DFT results

HSE06 predicts that a (110)-oriented cubic HfRhCuZn surface [F-43m] (8.7 Å thick) has a DOS near E_F (about ±0.2 eV) of 0.384 states/eV per atom.
HSE06 gives Ti substituting for Sn in delta-AuSn [P63/mmc] (25% Ti) a DOS near E_F (about ±0.4 eV) of 0.370 states/eV per atom.
HSE06 predicts that neutral molybdenum on the titanium site (10-fold site) in orthorhombic Ti3WMo2B4 [Amm2] (vs. pure elements, 30 atoms/cell) (remark: doubtful: it includes the strain energy of another functional's geometry) has a formation enthalpy of 0.0 eV.
r²SCAN gives Sb substituting for Se in 2H-NbSe2 [P63/mmc] (1 in 36) (remark: doubtful: the cells may differ in a second way, such as a distortion that only some of them made, so their differences needn't come from the stated change) a DOS near E_F (about ±0.4 eV) of 0.661 states/eV per atom.
HSE06+D3 predicts that a nanosheet of monoclinic SiTe [C2] (1-layer-thick film) has a VBM depth below vacuum of 4.6 eV.
BEEF-vdW gives hexagonal TiCo6Sn6 [P6/mmm] (remark: doubtful: it includes the strain energy of another functional's geometry) a ΔH_f of 0.0 eV per atom.
SOGGA predicts that a (100)-oriented tetragonal CaRhAsF surface [P4/nmm] (10.0 Å thick) has a WF of 3.7 eV.
HSE06 gives a neutral fluorine vacancy in trigonal Rb2TcF6 [P-3m1] (supercell of 27 atoms) (remark: doubtful: the average over energy may be far from the value at the Fermi level itself, and can even change the other way) a DOS near E_F (about ±0.4 eV) of 0.411 states/eV per atom.
GGA-PBEsol predicts that a magnesium dopant on a titanium site in tetragonal TiAgZn6 [P4/mmm] (1-in-4 replacement) has a ΔE_sub of 1.0 eV.
HSE06 gives the (11-20) surface of SrPdSb [P-6m2] (6.8 Å film) a WF of 3.9 eV.
GGA-PBEsol predicts that SrGeV2O8 [C2/m] has a ΔH_f of -2.4 eV per atom.
LDA gives a niobium dopant on a cadmium site in wurtzite-stannite Cu2CdSiS4 (1-in-4 replacement) a total spin moment per cell of 1.001 Bohr magnetons and a largest on-site spin moment of 0.735 Bohr magnetons.
r²SCAN gives a palladium dopant on a copper site (site 1 of 2) in hexagonal Cu6ZnGa [P-6m2] (1-in-18 replacement) a DOS near E_F (about ±0.4 eV) of 0.274 states/eV per atom.
SOGGA predicts that neutral ruthenium on the nickel site in tetragonal RuPt2NiAl4 [I4/mmm] (supercell of 32 atoms) has a DOS near E_F (about ±0.4 eV) of 0.317 states/eV per atom.
r²SCAN gives tetragonal TiPt6Zn [P4/mmm] a DOS near E_F (about ±0.4 eV) of 0.563 states/eV per atom.
mBEEF gives hexagonal YTiPt [P-62m] a calculated energy band gap of 0.0 eV.
OFR2 gives the (110) surface of LaZnSi [I41md] (7.5 Å film) a WF of 3.3 eV.
TM gives a (100)-oriented tetragonal Ta4Pt surface [I4/m] (7.1 Å thick) a WF of 3.8 eV.
r²SCAN gives a neutral Zr-on-Ni antisite in Zr3PtNi2Zn3 [P31m] (27-atom cell) an average outward relaxation of the first-neighbor shell around the defect of 0.137 Å and a largest host-atom relaxation distance of 0.235 Å.
HSE06 predicts that a (11-20)-oriented trigonal MoZnInF6 surface [P312] (5.5 Å thick) has an electron affinity χ of 2.8 eV.
HSE06 predicts that orthorhombic PtSnS [Pca21] has a calculated width of the largest electronic gap close to E_F of 1.032 eV and a calculated energy gap between occupied and unoccupied states of 1.032 eV.
GGA-PBEsol predicts that a neutral uranium vacancy in orthorhombic UWB4 [Cmmm] (supercell of 24 atoms) has an average outward relaxation of the first-neighbor shell around the defect of -0.004 Å and a largest host-atom relaxation distance of 0.063 Å.
r²SCAN predicts that the (100) surface of MgPt2Ni [I4/mmm] (3.9 Å film) has a largest on-site spin moment of 0.823 Bohr magnetons.
HSE06 predicts that Fe substituting for Ni (site 1 of 3) in Y4RhNi3 [Pmm2] (1 in 12) has a DOS near E_F (about ±0.4 eV) of 0.553 states/eV per atom, a spin polarisation of the electronic states near the Fermi level of -2.61 %, a total spin moment per cell of 2.378 Bohr magnetons and a largest on-site spin moment of 2.990 Bohr magnetons.
r²SCAN predicts that monoclinic InAl3P3As [Pm] has an incompressibility of 81 GPa.
LDA gives a neutral scandium vacancy (site 3 of 3) in orthorhombic Sc5Rh6Ga [Immm] (supercell of 24 atoms) a DOS near E_F (about ±0.4 eV) of 0.353 states/eV per atom.
PBEsol+DMFT gives an iron dopant on a ruthenium site in tetragonal TaRuPd2 [P4/mmm] (1-in-8 replacement) a largest persistent d-electron local moment in the paramagnet of 2.188 Bohr magnetons and a max. instantaneous d moment of 2.489 Bohr magnetons.
GGA-PBEsol predicts that tetragonal ScZr2Al [P4/mmm] has a DOS near E_F (about ±0.4 eV) of 0.945 states/eV per atom.
optB88-vdW gives the (001) surface of MgYRh [Pnma] (12.7 Å film) (remark: doubtful: it includes the strain energy of another functional's geometry) a surface energy σ of 1.3 J/m².
HSE06 predicts that a phosphorus dopant on a tellurium site in rhombohedral TeO3 [R-3c] (1-in-8 replacement) has a calculated width of the largest electronic gap close to E_F of 1.489 eV, a calculated energy gap between occupied and unoccupied states of 0.846 eV, a total spin moment per cell of 1 Bohr magnetons and a largest on-site spin moment of 0.154 Bohr magnetons. Experiment gives undoped TeO3 (VF3-type rhombohedral (phase I, beta-TeO3), R-3c) a band gap of 3.25 eV (powder).
SCAN+rVV10 gives tetragonal BaSrCa4P2Sb2 [I4mm] an electron band mass of 0.50 m0.
LDA gives Ag2Cu [P4/nmm] a DOS near E_F (about ±0.2 eV) of 0.278 states/eV per atom.